Calculated properties

At the r2SCAN+rVV10 level, Cr2Te3 (R-3) (+3.6% uniaxial strain along [0001]) shows a largest local spin magnetic moment μ_spin of 3.065 μ_B. In experiments on unstrained Cr2Te3 (trigonal, Cr-deficient NiAs-type, P-31c), the ordered moment is 2.6 μB (for Cr, neutron diffraction).

At the MACE-MPA-0 (machine-learned potential) level, NaLaZr2O6 (Cmmm, No. 65) shows a lowest zone-center optical phonon frequency (negative if imaginary) of -122.7 cm^-1.

According to DFT (LDA), Fe2CoPt (P2/m) has a magnetization M of 1.83 μB/atom.

According to PET-OMAD-S+D3(BJ) (machine-learned potential), Hg2ZnTe3 (Imm2) (-0.75% biaxial strain in the (010) plane) has an average volume per atom of 30.8 A^3/atom.

At the DFT (PBE) level, RuCoIr (I4mm, No. 107) shows an average DOS within approximately ±0.2 eV of the Fermi level of 1.239 states/eV per atom, a mean magnitude of the group velocity on the Fermi surface of 4.023 10⁵ m/s, a spin polarization near the Fermi level of -0.55 % and a largest local spin magnetic moment μ_spin of 0.927 μ_B.

According to DFT (r2SCAN), LiV5Cu6O12 (C2, No. 5) has a magnetization M of 0.33 μB/atom.

At the DFT (PBEsol) level, SnS (Pnma) (+2% uniaxial strain along [001]) shows a strain energy per atom of 0.618 meV atom⁻¹ and a uniaxial stress σ (positive in tension) of 0.450 GPa.

According to WC, PtFe (R-3m) has a magnetization M of 1.58 μB/atom. In the lab, PtFe (P4/mmm) shows a saturation moment per atom of 1.7 μB (magnetization).

According to DFT (PBE), AuAg (Pm-3m) has an average DOS within approximately ±0.2 eV of the Fermi level of 0.290 states/eV per atom.

According to DFT (LDA), AgCu2In (Cmmm, No. 65) (in the AgCu2Al lattice) has a computed energy gap of 0.00 eV.

At the DFT (r2SCAN) level, Cd3SSe2 (Immm, No. 71) shows a ΔHf of -0.66 eV/atom.

At the DFT (r2SCAN) level, Ta2Nb3As5 (C2/m, No. 12) shows an average volume per atom of 19.0 A^3/atom.

According to DFT (PBEsol), KAsO2 (Pbcm) has a longest As–X distance (X = first-shell neighbor) of 1.863 Å.

According to DFT (PBEsol), fluorite TiO2 (Fm-3m, No. 225) has a ΔHf of -2.90 eV/atom. In the lab, TiO2 (phase not stated) shows a formation enthalpy of -944.7 kJ/mol (298 K).

At the Stillinger-Weber (force field) level, HgCd2S2Se (P3m1, No. 156) (shear strain of +3% between the [0001] and [11-20] directions) shows a strain energy per atom of 2.111 meV atom⁻¹ and a τ of 0.868 GPa.

According to MACE-MPA-0 (machine-learned potential), Ti2NbMo3 (Cmmm) (+1.2% biaxial strain in the (001) plane) has an average volume per atom of 16.5 A^3/atom.